At the r2SCAN level, marcasite-type FeSe2 (space group Pnnm) (remark: without LO-TO splitting) shows a top optical phonon of 318 cm-1.
At the r2SCAN level, plumbic oxide (space group Pnma) (-0.75% biaxial strain in the (010) plane) shows a lattice constant a of 8.040 Å, a lattice constant b of 3.543 Å, a lattice constant c of 5.600 Å, a density of 9.960 g/cm³, a mean distance to the nearest neighbour of 2.211 Å and a shortest distance from Pb to its first shell of neighbours of 2.207 Å. Experiment gives unstrained PbO2 (P42/mnm) a density of 9640 kg/m³ (298 K).
According to AM05, Mn₄Pt₂CuAg (space group C222) (+3% biaxial strain in the (001) plane) has a computed band gap of 0.00 eV.
According to PBEsol, Ni₃Au₄ (space group I4/mmm) (spins alternating (110) planes) has a density of states within about 0.4 eV of the Fermi level of 1.327 states/eV per atom, a largest spin moment on one atom of 0.000 μB and an energy relative to the ferromagnetic start of 9.75 meV per Ni atom.
According to PBEsol, ordered Hf₀.₅Zr₀.₅Mo₂O₈ (space group Pm) (-0.8% biaxial strain in the (001) plane) has a volume of 17.7 Å³/atom.
According to r2SCAN, Cd7ZnSeTe7 (space group R3m) (+2% biaxial strain in the (0001) plane) has an energy relative to the unstrained cell of 5.669 meV/atom and a mean in-plane stress, positive in tension of 1.438 GPa.
According to r2SCAN, MnFe₃Co (space group I4mm) (remark: doubtful) has a volume of 12.0 Å³/atom.
At the rMS-RPBEl level, Ce₂HfN₂S₂ (space group I4/mmm) shows a net moment of 0.28 μB/atom.
At the r2SCAN level, rock-salt columbium carbide (+1.6% biaxial strain in the (110) plane, other dimensions held) shows a density of states within about 0.2 eV of the Fermi level of 0.367 states/eV per atom, a mean Fermi velocity of 8.141 10⁵ m/s, an energy relative to the unstrained cell of 13.05 meV/atom and a mean in-plane stress, positive in tension of 11.22 GPa.
At the MACE-MPA-0 (machine-learned potential) level, Li₅BiO₅ (space group C2/m) (remark: without LO-TO splitting) shows a top optical phonon of 602 cm-1.
According to PBEsol, BaMg₂Ag₃ (space group P4/mmm) has an energy of formation of -0.17 eV/atom.
At the WC level, Ni₃In (space group I4/mmm) shows a computed band gap of 0.00 eV. Experimentally, Ni3In (P63/mmc) has a band gap of 0 eV (a metal, no gap).
At the optB88-vdW level, ordered Hf₀.₈Ti₀.₂S₀.₂Se₁.₈ (space group Cm) (remark: doubtful: the gap is so narrow that the bands may be inverted) shows a mean electron mass of 0.71 m_e.
According to TM, CuBiS (space group P1) has a density of states within about 0.2 eV of the Fermi level of 0.156 states/eV per atom.
According to PBEsol, cesium bromodichloride (space group P6₃/mmc) (+3% biaxial strain in the (0001) plane) (remark: doubtful) has a hole mass (harmonic mean over directions) of 2.117 m_e.
At the r2SCAN level, Cd3MgS3Se (space group P4/mmm) shows a density of 5.442 g/cm³, a mean distance to the nearest neighbour of 2.733 Å, a lattice constant a of 5.474 Å, a lattice constant c of 5.465 Å and a mean distance from the Mg site to its 6 nearest neighbours of 2.736 Å.
According to GW (G0W0 from r²SCAN), orthorhombic perovskite strontium tin oxide (space group Pnma) (+5.4% shear strain between [001] and [010]) has a computed band gap of 3.89 eV. Measurements on unstrained SrSnO3 (Pnma) find a band gap of 4.16 eV.
According to r²SCAN-L, Pb2Sn2MgTe5 (space group R3m) (remark: doubtful: it includes the strain energy of another functional's geometry) has an energy of formation of -0.48 eV/atom.
According to r2SCAN, HfZrCr6N8 (space group Fmmm) (remark: not the ground state) has a density of states within about 0.4 eV of the Fermi level of 0.197 states/eV per atom, a spin polarisation near the Fermi level of 5.53 % and a largest spin moment on one atom of 2.877 μB.
At the PBEsol level, Nb₈Ru₃Cu₅ (space group P4mm) shows a density of states within about 0.4 eV of the Fermi level of 0.774 states/eV per atom, a shear modulus (Hill average) of 52.95 GPa, a Young's modulus (Hill average) of 146.3 GPa, an elastic constant C11 of 309.8 GPa, an elastic constant C12 of 141.8 GPa and an elastic constant C13 of 170.1 GPa.
At the r²SCAN+rVV10 level, PtCo₄Ni₃ (space group P3m1) shows a computed band gap of 0.00 eV.
At the BLYP level, face-centered cubic platinum (-2.4% uniaxial strain along [001]) shows a volume of 16.5 Å³/atom. Experimentally, unstrained Pt (Fm-3m) has a volume of 15.09 Å³/atom (diffraction).
According to MACE-MPA-0 (machine-learned potential), Sc2CoGa2 (space group Amm2) has an energy of formation of -0.53 eV/atom.
According to PBEsol, Mg₂Hg₂BeZn₃S₈ (space group Pm) has a hole mass (harmonic mean over directions) of 0.490 m_e and a median energy of the optical transitions of 5.792 eV.
According to PBEsol, cesium hexafluoroiodate(V) (space group R3̄m) has a lowest optical phonon at the zone centre (negative if imaginary) of -44.69 cm⁻¹, a reflectance at 589 nm of 7.975 %, a refractive index at 589 nm of 1.787 and an extinction coefficient at 589 nm of 0.000.
At the PET-MAD-S 1.6 (machine-learned potential) level, BaSrHfS4 (space group Cmmm) (+1% biaxial strain in the (001) plane, other dimensions held) shows an energy relative to the unstrained cell of 2.249 meV/atom and a mean in-plane stress, positive in tension of 1.324 GPa.
According to EAM (force field), FePtPd3Ni3 (space group Pmm2) has a bulk modulus of 170 GPa.
According to HSE06, magnesium orthogermanate (space group Fd3̄m) (at 2.5 GPa) has a volume of 9.9 Å³/atom. When Mg2GeO4 (Fd-3m) at ambient pressure is measured, the volume is 10.01 Å³/atom (diffraction).
At the r2SCAN level, MgZn6S6Se (space group R3m) (+1% biaxial strain in the (0001) plane) shows a mean electron mass of 0.19 m_e.
According to r2SCAN, Pt₂Rh₃Al₅ (space group P4/mmm) has a density of states within about 0.2 eV of the Fermi level of 0.393 states/eV per atom.
At the PET-OMat-S (machine-learned potential) level, Sr₂HfNiO₆ (space group P4/mmm) shows a bulk modulus of 133 GPa.
At the r²SCAN+D3(BJ) level, C₁₀H₄Br₂N₄S₄ (space group P2₁/c) (at 4 GPa) shows a lattice constant a of 10.74 Å, a lattice constant b of 6.113 Å, a lattice constant c of 9.839 Å, a density of 2.578 g/cm³, a mean distance to the nearest neighbour of 1.343 Å and a shortest distance from H to its first shell of neighbours of 1.074 Å. In the lab, C10H4Br2N4S4 (P21/c) shows a = 11.234, b = 6.05, c = 11.38 Å (single crystal, 296 K, single-crystal X-ray diffraction, on the paper's own axes).